GAM predicts that KGeNO (100) (Pca2_1) (t_film = 5.7 Å) has a calculated minimum direct band gap of 2.057 eV.

HISS predicts that ordered Sn0.25Si0.25Ge0.5 (010) (Pmc2_1) (hydrogen-terminated film, 7.1 Å thick) has a calculated minimum direct band gap of 1.493 eV.

LDA predicts that the (100) surface of HfO2 (C2/m) (7.7 Å film) has a calculated minimum direct band gap of 3.995 eV. When bulk HfO2 (monoclinic, P21/c) is measured, the smallest direct gap is 5.61 eV (powder, 300 K, diffuse reflectance).

LDA gives KSnFI2 (P21/m) a calculated minimum direct band gap of 2.553 eV.

HSE06 predicts that the (100) surface of SrO2 (Immm) (18.9 Å film) has a calculated minimum direct band gap of 3.408 eV.

PBEsol gives Cs2CaClI3 (010) (Immm) (t_film = 9.1 Å) a calculated minimum direct band gap of 3.645 eV.

LAK predicts that a (11-20)-oriented surface of SrGe2 (strontium digermanide) (R-3m) (t_film = 8.2 Å) (remark: doubtful: the gap is so narrow that the bands may be crossed or inverted) has a calculated minimum direct band gap of 0.154 eV.

HSE06 predicts that MgCuAs (P6_3mc) has a calculated minimum direct band gap of 0.426 eV.

HSE06 predicts that InAlO3 (Pnma) has a calculated minimum direct band gap of 4.210 eV.

HISS+SOC predicts that a (010)-oriented surface of CsSnF3 (cesium tin fluoride) (Pnma) (t_film = 6.8 Å) has a calculated minimum direct band gap of 3.942 eV.

HSE06@PBE predicts that a sheet of InGaSe2 (P3m1) (2 layers) has a calculated minimum direct band gap of 1.764 eV.

HSE06 gives PbSnSSe (11-20) (R3m) (t_film = 10.5 Å) (remark: doubtful: the cells may differ in a second way, such as a distortion that only some of them made, so their differences needn't come from the stated change) a calculated minimum direct band gap of 1.146 eV.